Calculated properties

Q: What does rev-vdW-DF2 give for Al2Ge2Se2S3 (P3m1)?
A: The ρ<sub>calc</sub> is 4.138 g/cm3, the average nearest-neighbor distance is 2.567 Å, the a-axis length is 3.697 Å and the cell parameter along the c axis is 15.37 Å.

Task: estimate the DFT (PBEsol) result for Pb<sub>2</sub>AlBiO<sub>6</sub> (Fm-3m) (under an applied pressure of 4 GPa) (remark: doubtful).
Answer: harmonic mean of the directional hole effective masses 0.791 m₀

Task: estimate the DFT (PBE) result for galena (PbS) (biaxial ε<sub>∥</sub> = +1.5%, (001) plane).
Answer: V/N 27.7 A^3/atom
When unstrained PbS (Fm-3m) is measured, the volume is 26.06 Å³/atom (250 K, diffraction).

Task: estimate the PET-MAD-S 1.6 (machine-learned potential) result for Ga<sub>3</sub>In<sub>2</sub>Sb<sub>5</sub> (Imm2).
Answer: bulk modulus B<sub>0</sub> 45 GPa

Task: estimate the DFT (PBEsol) result for Zr<sub>3</sub>S (R-3c).
Answer: Fermi-level density of states 0.534 states/eV per atom

Task: estimate the DFT (PBE) result for Li2PdPbO4 (I-4m2).
Answer: formation energy from the elements -1.12 eV atom⁻¹

Q: What does DFT (PBE) give for SnGeSi2O8 (C2) (-2.4% biaxial strain in the (100) plane)?
A: The a-axis length is 7.365 Å, the b-axis length is 7.092 Å, the cell parameter along the c axis is 7.181 Å, the ρ<sub>calc</sub> is 3.325 g/cm3, the average nearest-neighbor distance is 1.674 Å and the min. Si–1NN distance is 1.636 Å.

Task: estimate the DFT (PBEsol) result for a free-standing 2D crystal of HfZrO<sub>3</sub>Te.
Answer: a-axis length 3.212 Å, b-axis length 3.981 Å, average nearest-neighbor distance 2.167 Å, vertical height h between the lowest and highest atoms 5.710 Å, min. Zr–1NN distance 2.097 Å and distance from Zr to its farthest first-shell neighbor 2.282 Å

Q: What does DFT (PBEsol) give for Na<sub>2</sub>TaNbO<sub>6</sub> (Pmm2)?
A: The computed smallest direct gap is 2.137 eV.

Q: What does PET-OMAD-S (machine-learned potential) give for Ti<sub>2</sub>Si (Fd-3m)?
A: The formation energy from the elements is -0.10 eV atom⁻¹.

Task: estimate the r2SCAN meta-GGA result for KNaNb<sub>2</sub>O<sub>6</sub> (R3).
Answer: effective mass of electrons 0.80 m₀

Task: estimate the MACE-MPA-0 (machine-learned potential) result for Zn<sub>3</sub>Al<sub>2</sub>SnO<sub>8</sub> (Cm).
Answer: V/N 11.1 A^3/atom

Q: What does DFT-LDA give for Ca<sub>3</sub>AsSb (Pmm2) (biaxial ε<sub>∥</sub> = +2%, (001) plane)?
A: The effective mass of electrons is 0.27 m₀.

Task: estimate the DFT (PBE) result for BaSrTi<sub>2</sub>O<sub>6</sub> (Fm-3m).
Answer: V/N 12.7 A^3/atom

Task: estimate the DFT-LDA result for Zr<sub>5</sub>C<sub>2</sub>N<sub>3</sub> (R-3m) (under an applied pressure of 8 GPa).
Answer: V/N 11.7 A^3/atom

Q: What does GLLB-SC give for wurtzite LiF (P63mc)?
A: The computed electronic band gap is 13.59 eV.
In the lab, LiF (Fm-3m) shows a band gap of 14.2 eV (bulk).

Q: What does SevenNet-l3i5 (machine-learned potential) give for BaCrSb<sub>2</sub> (I4/mmm) (remark: doubtful: it relaxed to a cell whose proportions differ from the given one's by over 8%)?
A: The arithmetic mean of the Voigt and Reuss shear moduli is 15.52 GPa, the aggregate Young's modulus Y (VRH) is 40.36 GPa, the Poisson's ratio ν<sub>H</sub> in the Hill approximation is 0.300, the longitudinal wave speed c<sub>L</sub> in a polycrystal is 3.052 km/s, the isotropic aggregate V<sub>S</sub> is 1.630 km/s and the elastic Debye temperature θ<sub>D</sub> is 173.0 K.

Task: estimate the PBE+D3(BJ) result for WMoS3Te (P3m1) (-3% biaxial strain in the (0001) plane).
Answer: V/N 17.9 A^3/atom

Q: What does PBE+D3(BJ) give for Ge<sub>3</sub>Si<sub>3</sub>N<sub>8</sub> (Pm) (biaxial ε<sub>∥</sub> = +2.4%, (100) plane)?
A: The harmonic mean of the directional hole effective masses is 1.125 m₀.

Task: estimate the DFT (PBEsol) result for CaZnSeTe (P3m1).
Answer: total (electronic + ionic) dielectric constant 9.5

Q: What does DFT (PBE) give for Ga<sub>2</sub>NSb (P3m1)?
A: The DOS within ~0.2 eV of E<sub>F</sub> is 0.349 states/eV per atom.

Task: estimate the DFT-LDA result for LaMnSi<sub>2</sub> (Cmcm) (-3% biaxial (100) strain at constant perpendicular cell length).
Answer: magnetization M 0.38 μ_B/atom
Experimentally, unstrained LaMnSi2 (Cmcm) has a saturation moment per atom of 0.45 μB (powder, 4.2 K, magnetisation extrapolated to infinite field).

Task: estimate the r²SCAN+rVV10 result for Ga2B2N3As (Pmm2) (at 4 GPa).
Answer: effective mass of electrons 0.23 m₀

Q: What does rev-vdW-DF2 give for Ge<sub>2</sub>Ga<sub>2</sub>Te<sub>5</sub> (P-3m1) (biaxial ε<sub>∥</sub> = +1.5%, (0001) plane)?
A: The a-axis length is 4.183 Å, the cell parameter along the c axis is 16.30 Å, the ρ<sub>calc</sub> is 6.201 g/cm3, the average nearest-neighbor distance is 2.859 Å, the min. Ge–1NN distance is 2.918 Å and the distance from Ge to its farthest first-shell neighbor is 2.986 Å.

Task: estimate the PW91 result for Au<sub>4</sub>NF (P-43m) (under an applied pressure of 2.5 GPa).
Answer: V/N 18.7 A^3/atom

Task: estimate the DFT (PBEsol) result for Sr<sub>2</sub>ScNbO<sub>6</sub> (Amm2).
Answer: elastic Debye temperature θ<sub>D</sub> 515.3 K

Task: estimate the revPBE result for ScRuCd<sub>2</sub> (Fm-3m).
Answer: V/N 19.1 A^3/atom

Q: What does r²SCANh+SOC give for ScAlN<sub>2</sub> (P3m1)?
A: The computed smallest direct gap is 4.349 eV.

Task: estimate the r2SCAN meta-GGA result for NiFe<sub>2</sub>IrO<sub>6</sub> (P-1).
Answer: magnetization M 0.10 μ_B/atom

Task: estimate the r2SCAN meta-GGA result for Sr2HfZrO6 (Fm-3m).
Answer: computed electronic band gap 4.11 eV

Task: estimate the HSEsol result for cubic HfO<sub>2</sub> (Fm-3m).
Answer: computed smallest direct gap 5.366 eV
In the lab, HfO2 (monoclinic, P21/c) shows a smallest direct gap of 5.61 eV (powder, 300 K, diffuse reflectance).

Q: What does rigid-ion Morse (force field) give for Li8SiGeO8 (Amm2) (+1% uniaxial strain along [010], other dimensions held)?
A: The E<sub>strain</sub> is 0.505 meV per atom and the applied uniaxial stress (σ > 0 for tension) is 1.678 GPa.